{"formula": "CdClGaS2", "sg": "#10", "xc": "MACE-MPA-0 (machine-learned potential)", "volume [Å³/atom]": 24.3}
{"formula": "FeNi5Pt2", "sg": "#123", "case": "-0.75% biaxial strain in the (001) plane", "xc": "EAM (force field)", "volume [Å³/atom]": 11.5}
{"formula": "Y3Sc2InN6", "sg": "P3m1", "xc": "PET-OMAD-S (machine-learned potential)", "formation energy [eV/atom]": -1.57}
{"formula": "Cd3Zn2S5", "sg": "R3m", "case": "+2% uniaxial strain along [11-20]", "xc": "Stillinger-Weber (force field)", "volume [Å³/atom]": 22.8}
{"formula": "LiPd2Sb", "sg": "#225", "xc": "PW91", "volume [Å³/atom]": 16.5}
{"formula": "C", "sg": "#166", "case": "-3% biaxial strain in the (0001) plane", "xc": "HSE", "calculated band gap [eV]": 0.00, "measured": "unstrained C (diamond, Fd-3m): band gap = 5.5 eV (300 K)"}
{"formula": "LaNbO8TaY", "sg": "#3", "case": "+1.5% biaxial strain in the (001) plane, other dimensions held", "xc": "GGA-PBEsol", "electron effective mass [m_e]": 2.70}
{"formula": "famatinite-type AsCu3Se4", "xc": "GGA-PBE", "density of states within about 0.2 eV of the Fermi level [states/eV per atom]": 0.348}
{"formula": "Co3Ge2", "sg": "#187", "case": "-0.75% uniaxial strain along [0001]", "xc": "CHGNet 0.3.0 (machine-learned potential)", "volume [Å³/atom]": 12.9}
{"formula": "F6NiZr", "sg": "#225", "xc": "PET-OMat-S (machine-learned potential)", "volume [Å³/atom]": 16.5}
{"formula": "Mo2S8SnTi", "sg": "#12", "xc": "MACE-MPA-0 (machine-learned potential)", "lowest optical phonon at the zone centre (negative if imaginary) [cm⁻¹]": -154.1}
{"formula": "ZnCdIn4Se8", "sg": "C2", "xc": "LDA", "electron effective mass [m_e]": 0.10}
{"formula": "Cu9Ni", "sg": "#187", "case": "-2% uniaxial strain along [11-20]", "xc": "GGA-PBEsol", "remark": "doubtful", "energy relative to the unstrained cell [meV/atom]": 3.563}
{"formula": "Co3GeIrSi3", "sg": "#146", "case": "+3% uniaxial strain along [11-20], other dimensions held", "xc": "SevenNet-0 (machine-learned potential)", "energy relative to the unstrained cell [meV/atom]": 7.550, "uniaxial stress, positive in tension [GPa]": 6.183}
{"formula": "O2Sn", "sg": "#137", "xc": "LDA", "volume [Å³/atom]": 11.3, "measured": "O2Sn (P42/mnm): volume = 11.97 Å³/atom (diffraction)"}
{"formula": "AlHf3Si3V", "sg": "#6", "case": "+3.6% uniaxial strain along [010]", "xc": "GGA-PBEsol", "longest distance from V to its first shell of neighbours [Å]": 2.756, "mean transverse strain [%]": -1.105}
{"formula": "O6RuSr2Zr", "sg": "#123", "case": "at 8 GPa", "xc": "GGA-PBE", "density of states within about 0.2 eV of the Fermi level [states/eV per atom]": 0.285, "spin polarisation near the Fermi level [%]": -26.18, "largest spin moment on one atom [μB]": 1.327}
{"formula": "NbTe6Zr2", "sg": "#12", "xc": "PET-OMat-S (machine-learned potential)", "shear modulus (Hill average) [GPa]": 10.76, "Young's modulus (Hill average) [GPa]": 25.63, "Poisson's ratio (Hill average)": 0.191, "longitudinal speed of sound in a polycrystal [km/s]": 2.126, "transverse speed of sound in a polycrystal [km/s]": 1.314, "elastic Debye temperature [K]": 137.6}
{"formula": "anatase HfO2", "sg": "I41/amd", "xc": "r²SCAN", "remark": "doubtful: it includes the strain energy of another functional's geometry", "energy relative to the fluorite structure [meV/atom]": -67.10}
{"formula": "Na3O4V", "sg": "#121", "xc": "GGA-PBEsol", "lowest optical phonon at the zone centre (negative if imaginary) [cm⁻¹]": 131.9, "mean electronic relative permittivity": 2.679, "long-wavelength refractive index (mean over directions)": 1.637, "birefringence (extraordinary less ordinary index)": -0.003}
{"formula": "In3Bi", "sg": "Fm-3m", "xc": "GGA-PBEsol", "volume [Å³/atom]": 27.5}
{"formula": "CoCu3", "sg": "#65", "case": "+3% uniaxial strain along [100]", "xc": "SevenNet-0 (machine-learned potential)", "volume [Å³/atom]": 11.7}
{"formula": "ordered HgSe0.5Te0.5", "sg": "#115", "case": "-4.5% uniaxial strain along [001]", "xc": "AM05", "volume [Å³/atom]": 31.8}
{"formula": "CeO2", "sg": "#136", "xc": "GGA-PBE", "lowest optical phonon at the zone centre (negative if imaginary) [cm⁻¹]": 79.23, "mean electronic relative permittivity": 6.343, "measured": "CeO2 (Fm-3m): electronic permittivity = 5.31 (single crystal, transmissivity and reflectivity)"}